Computed values

Crystal & Space group & System & Theory & Remark & Result & measured \\
\hline
C$_6$H$_6$S$_6$ & No. 14 & at 1.5 GPa & r2SCAN+D3(BJ) & - & calculated minimum direct band gap 2.444 eV & - \\
CoNi$_7$ & No. 187 & - & PET-OMat-S (machine-learned potential) & - & modulus of rigidity (Hill average) 82.70 GPa; VRH Young's modulus 217.7 GPa; elastic constant C$_{11}$ 326.8 GPa; elastic constant C$_{12}$ 145.7 GPa; elastic constant C$_{13}$ 118.0 GPa; elastic constant C$_{33}$ 358.9 GPa & - \\
Li$_2$MgCdSb$_2$ & No. 115 & at the lattice parameters of Li$_2$MgCdBi$_2$ & HSE06 & - & calculated minimum direct band gap 1.304 eV; directionally averaged hole effective mass (harmonic mean) 0.189 m_e & - \\
MoReS$_2$Te$_2$ & No. 8 & - & r2SCAN & - & density of states within about 0.4 eV of the Fermi energy 0.234 states/eV per atom & - \\
CdTaNi$_2$ & No. 123 & - & mBEEF & - & density of states within about 0.2 eV of the Fermi energy 0.425 states/eV per atom; Fermi velocity averaged over the Fermi surface 4.651 10⁵ m/s & - \\
Mg$_2$Gd$_3$In & No. 65 & - & PBEsol & - & unit-cell parameter a 5.283 Å; b-axis lattice constant 15.88 Å; c-axis lattice parameter 3.809 Å; mass per unit volume 6.598 g/cm³; avg. NN distance r$_{NN}$ 3.240 Å & - \\
Li$_7$Nb$_{12}$O$_{24}$ & No. 2 & - & HSE06 & doubtful: the cell isn't fully relaxed & calculated energy gap 0.00 eV & - \\
LuFeC$_2$ & No. 129 & - & mBEEF & - & magnetic moment 0.43 μB per atom & - \\
SbBr$_3$ & No. 162 & - & LDA & - & elastic constant C$_{33}$ 21.85 GPa; elastic constant C$_{44}$ 5.06 GPa; Poisson's ratio ν$_H$ in the Hill approximation 0.296 & - \\
PbIn$_2$O$_4$ & No. 227 & - & HSE06 & - & mass per unit volume 7.794 g/cm³; avg. NN distance r$_{NN}$ 2.230 Å; unit-cell parameter a 9.486 Å; Pb-site bond length averaged over the 4 nearest neighbours 2.361 Å & - \\
SrCu2O3 & Pmmn & +1.6% biaxial strain in the (010) plane, other dimensions held & PBEsol+DMFT & - & calculated energy gap 1.20 eV & - \\
KZnSbBr$_2$Cl$_4$ & No. 5 & - & r2SCAN+rVV10 & - & directionally averaged hole effective mass (harmonic mean) 2.263 m_e & - \\
ZrGeO4 & R-3m & - & r2SCAN & - & mass per unit volume 6.285 g/cm³; avg. NN distance r$_{NN}$ 2.094 Å; unit-cell parameter a 3.476 Å; c-axis lattice parameter 17.26 Å; Ge-site bond length averaged over the 8 nearest neighbours 2.094 Å & - \\
Zr$_2$Co$_3$Ni & No. 166 & (10-10) in-plane biaxial strain of +0.75% & r2SCAN & - & cell volume per atom 13.6 Å³/atom & - \\
TiMnFe$_2$ & No. 123 & - & MACE-MPA-0 (machine-learned potential) & - & cell volume per atom 12.5 Å³/atom & - \\
AsNS$_2$F$_6$ & No. 12 & at 8 GPa & HSE06+D3 & - & unit-cell parameter a 8.884 Å; b-axis lattice constant 5.551 Å; c-axis lattice parameter 5.109 Å; mass per unit volume 3.520 g/cm³; avg. NN distance r$_{NN}$ 1.651 Å; ΔV/V -23.39 % & AsNS2F6 (C2/m): a = 9.554, b = 6.597, c = 5.302 Å (single crystal, 293 K, single-crystal X-ray diffraction, on the paper's own axes); AsNS2F6 (monoclinic, C2/m) at ambient pressure: density = 2.66 g/cm³ (single crystal, 293 K, X-ray density, X-ray diffraction) \\
Cs$_2$LiRhF$_6$ & No. 164 & - & PET-MAD-S 1.6 (machine-learned potential) & - & lowest q = 0 optical phonon frequency ν$_{opt}$ (minus sign if imaginary) 43.46 cm^-1 & - \\
MgHF & No. 129 & - & SevenNet-l3i5 (machine-learned potential) & - & cell volume per atom 9.6 Å³/atom & - \\
Pb6SiO8 & F-43m & - & SG4 & - & m$_e$* 0.46 m_e & - \\
hexagonal WSi$_2$ & - & ε_[0001] = -1%, uniaxial & r2SCAN & - & cell volume per atom 13.3 Å³/atom & unstrained WSi2 (I4/mmm): volume = 13.48 Å³/atom (diffraction) \\
UO2Br & Cmcm & +0.8% uniaxial strain along [100] & HSE06+D3(BJ) & - & magnetic moment 0.25 μB per atom & - \\
C$_4$H$_6$O$_2$ & No. 43 & at 2 GPa & HSE06+D3 & - & calculated minimum direct band gap 6.371 eV & - \\
δ-Sb$_2$Te & - & +3% [11-20] uniaxial strain, lateral dimensions fixed & LDA & - & calculated energy gap 0.00 eV & - \\
PbNb$_6$O$_{16}$ & No. 38 & - & r2SCAN & doubtful & directionally averaged hole effective mass (harmonic mean) 1.975 m_e & - \\
Ti3GaN2 & P63/mmc & - & MACE-MPA-0 (machine-learned potential) & - & lowest q = 0 optical phonon frequency ν$_{opt}$ (minus sign if imaginary) 75.30 cm^-1 & - \\
USiS & No. 129 & (001) in-plane biaxial strain of +2.4% & r2SCAN & doubtful & cell volume per atom 20.9 Å³/atom & unstrained USiS (P4/nmm): volume = 19.59 Å³/atom (diffraction) \\
SrPbZrVO$_6$ & No. 216 & - & r2SCAN & - & cell volume per atom 12.8 Å³/atom & - \\
Hf$_3$Te$_2$ & No. 139 & ε_[100] = +2.25%, uniaxial & r2SCAN+D3(BJ) & - & density of states within about 0.2 eV of the Fermi energy 0.400 states/eV per atom; strain-induced change in total energy 3.777 meV per atom; uniaxial normal stress (compression negative) 2.406 GPa & - \\
V$_4$CuTe$_8$ & No. 216 & - & HSE06 & - & formation energy -0.56 eV atom⁻¹ & - \\
Na$_2$InBiBr$_6$ & No. 146 & - & r2SCAN & - & K$_0$ 17 GPa & - \\
Nb$_3$HfO$_8$ & No. 47 & ε_[100] = -1%, uniaxial & PBEsol & - & cell volume per atom 11.8 Å³/atom & - \\
beta-MoB & No. 63 & (100) in-plane biaxial strain of -0.5% & PBEsol & - & calculated energy gap 0.00 eV & unstrained MoB (β, Cmcm): band gap = 0 eV (metallic, no gap) \\